Simulation summary

RhCuAl$_{2}$ (010) surface in C2/m, no. 12, 4.3 Å film by DFT-PBEsol → calculated energy band gap 0.00 eV
Co$_{2}$SbAsSe$_{2}$ (001) surface in P2$_{1}$, no. 4, 17.4 Å film by DFT-PBEsol → calculated energy band gap 0.23 eV
Si$_{3}$GeSn$_{2}$ (100) surface in Imm2, no. 44, 8.3 Å film, hydrogen-capped by DFT-HSE06 → calculated energy band gap 1.42 eV
boron nitride (BN) in P-6m2, no. 187 by vdW-DF-cx → calculated energy band gap 4.28 eV [experiment: optical gap 6.04 eV (deep-UV cryogenic micro-photoluminescence of the exciton)]
TaRu (11-20) surface in R-3m, no. 166, 8.7 Å film by DFT-PBE → calculated energy band gap 0.00 eV
β-Sn in I41/amd, (110) surface, 16.5 Å film by DFT (LDA) → calculated energy band gap 0.00 eV [experiment: bulk Sn (I41/amd): band gap 0 eV (a metal, no gap)]
Mg$_{3}$Zn$_{2}$O$_{5}$ (100) surface in C2/m, no. 12, 17.3 Å film by HSE06+D4 → calculated energy band gap 0.84 eV
wurtzite-stannite MgCu$_{2}$SiSe$_{4}$ by DFT-HSE06 → calculated energy band gap 2.13 eV